First-principles data

In experiments on NbH2 (Fm-3m), the volume is 7.92 Å³/atom (diffraction). At the DFT-PBEsol level, fluorite-type NbH2 (Fm-3m) shows an average volume per atom of 8 Å3/atom.